Crystal & Space group & System & Functional & Remark & Result & experiment \\
\hline
trigonal CrNb3Zr2N6 & P3m1, no. 156 & - & DFT-LDA & - & DOS within ~0.4 eV of E_F 0.435 states/eV per atom; spin polarisation in the vicinity of the Fermi level -3.97 %; highest spin moment of any atom 1.871 μB & - \\
monoclinic Mg4YLaCa2Si4 & C2/m, no. 12 & - & HSE & - & DOS within ~0.4 eV of E_F 0.285 states/eV per atom & - \\
Co3Ni3Cu2 & Pmn21 & - & r²SCAN & - & DOS within ~0.4 eV of E_F 0.861 states/eV per atom; spin polarisation in the vicinity of the Fermi level -66.72 %; highest spin moment of any atom 1.909 μB & - \\
monoclinic CrNb10 & C2/m, no. 12 & - & r²SCAN & - & DOS within ~0.4 eV of E_F 1.259 states/eV per atom & - \\
trigonal Nb3Si5C8 & P3m1, no. 156 & - & WC & - & DOS within ~0.4 eV of E_F 0.350 states/eV per atom & - \\
orthorhombic AgNpCsS3 & Cmcm, no. 63 & +1.2% biaxial strain parallel to (001) & LDA+SOC & - & DOS within ~0.4 eV of E_F 0.894 states/eV per atom; highest spin moment of any atom 2.638 μB; magnitude of the largest atomic orbital magnetic moment 3.118 μB & - \\
triclinic Al12NiCo & P-1, no. 2 & - & GAM & - & DOS within ~0.4 eV of E_F 0.396 states/eV per atom & - \\
rhombohedral Co7Mo3W2Nb & R3m, no. 160 & -3.6% biaxial strain in (0001), no Poisson relaxation & GGA-PBEsol & - & DOS within ~0.4 eV of E_F 1.118 states/eV per atom; highest spin moment of any atom 0.000 μB; strain energy per atom 79.63 meV/atom; average in-plane stress (σ_xx + σ_yy)/2 (tensile > 0) -30.56 GPa & - \\
tetragonal Co2MnTa & P4/mmm, no. 123 & spiral magnetic structure, 120° turn angle & GGA-PBEsol & - & DOS within ~0.4 eV of E_F 1.150 states/eV per atom & - \\
orthorhombic GaAu2Mn & Pmmm, no. 47 & - & HISS & - & DOS within ~0.4 eV of E_F 0.256 states/eV per atom; highest spin moment of any atom 4.481 μB & - \\
orthorhombic RhCu3Y2B4C2 & C222, no. 21 & - & TM & - & DOS within ~0.4 eV of E_F 0.379 states/eV per atom & - \\
rhombohedral Ni3IrTi3Si5 & R3m, no. 160 & -1% biaxial strain parallel to (0001) & GGA-PBEsol & - & DOS within ~0.4 eV of E_F 0.482 states/eV per atom; strain energy per atom 2.627 meV/atom; average in-plane stress (σ_xx + σ_yy)/2 (tensile > 0) -2.703 GPa & - \\
monoclinic SnNbTi2S8 & P2/m, no. 10 & - & rVV10 & - & DOS within ~0.4 eV of E_F 0.348 states/eV per atom & - \\
Ni2Pd8Ga & C2/m & no spin & OFR2 & - & DOS within ~0.4 eV of E_F 1.492 states/eV per atom & - \\
orthorhombic Ag2SrBaPSb & Imm2, no. 44 & in the unit cell of BaSrAg2AsSb & optPBE-vdW & - & DOS within ~0.4 eV of E_F 0.109 states/eV per atom & - \\
cubic Fe (elemental iron) & Fm-3m, no. 225 & FM configuration & MS-B86bl & - & DOS within ~0.4 eV of E_F 1.008 states/eV per atom; spin polarisation in the vicinity of the Fermi level 9.78 %; highest spin moment of any atom 0.764 μB & Fe (fcc, Fm-3m): ordered moment = 0.7 μB (for Fe, metastable fcc phase) \\
BiNb2Te3 & P-3m1 & - & GGA-PBEsol & - & DOS within ~0.4 eV of E_F 0.863 states/eV per atom & - \\
rhombohedral ReMo4S6Te4 & R3m, no. 160 & at 1 GPa & r2SCAN-L & - & DOS within ~0.4 eV of E_F 0.293 states/eV per atom & - \\
RuNi2Pt2Pd & P4mm & - & r²SCAN & - & DOS within ~0.4 eV of E_F 1.164 states/eV per atom; spin polarisation in the vicinity of the Fermi level -24.11 %; highest spin moment of any atom 0.971 μB & - \\
rhombohedral Ti5Zr2C3N4 & R3m, no. 160 & - & GGA-PBEsol & - & DOS within ~0.4 eV of E_F 0.310 states/eV per atom & - \\
monoclinic CoFe5MnGe & Cm, no. 8 & - & r²SCAN & - & DOS within ~0.4 eV of E_F 0.592 states/eV per atom; spin polarisation in the vicinity of the Fermi level -24.92 %; highest spin moment of any atom 2.947 μB & - \\
Y4CoPtPd & P2/m & - & GAM & - & DOS within ~0.4 eV of E_F 0.847 states/eV per atom & - \\
orthorhombic Mn2LaSi2N & Cmmm, no. 65 & uniaxial ε_[100] = +1%, ε_⊥ = 0 & TM & - & DOS within ~0.4 eV of E_F 0.579 states/eV per atom; highest spin moment of any atom 2.215 μB & - \\
trigonal Sn3Ta2Te10 & P-3m1, no. 164 & +3% biaxial strain in (0001), no Poisson relaxation & HSE06+D3(BJ) & - & DOS within ~0.4 eV of E_F 0.335 states/eV per atom & - \\
orthorhombic In2Au5 & Cccm, no. 66 & - & r2SCAN+rVV10 & - & DOS within ~0.4 eV of E_F 0.295 states/eV per atom & - \\
orthorhombic Sn2NbTaZrHf & Ama2, no. 40 & - & BLYP & - & DOS within ~0.4 eV of E_F 0.616 states/eV per atom & - \\
orthorhombic Ta3O8 & Pmma, no. 51 & - & optB88-vdW & - & DOS within ~0.4 eV of E_F 0.421 states/eV per atom & - \\
tetragonal PdPt2Fe3 & P4/mmm, no. 123 & FM configuration & DFT-LDA & - & DOS within ~0.4 eV of E_F 0.795 states/eV per atom; spin polarisation in the vicinity of the Fermi level -34.22 %; highest spin moment of any atom 2.816 μB & - \\
V4NO & I41md & - & r²SCAN & - & DOS within ~0.4 eV of E_F 0.767 states/eV per atom & - \\
L10 iron palladium & P4/mmm, no. 123 & FM configuration & PBEsol+SOC & - & DOS within ~0.4 eV of E_F 0.745 states/eV per atom; highest spin moment of any atom 2.872 μB; magnitude of the largest atomic orbital magnetic moment 0.058 μB & FePd (P4/mmm): ordered moment = 3.01 μB (for Fe, extrapolated from room temperature to 0 K, by neutron diffraction) \\
hexagonal Sb3Se3O & P6_3/m, no. 176 & - & r²SCAN & doubtful & DOS within ~0.4 eV of E_F 0.258 states/eV per atom & - \\
monoclinic PtMnSe3S & Pm, no. 6 & spiral magnetic structure, 120° turn angle & optB86b-vdW & - & DOS within ~0.4 eV of E_F 0.466 states/eV per atom; highest spin moment of any atom 2.768 μB; energy difference ΔE with respect to the FM-initialised solution -12.45 meV per Mn atom & - \\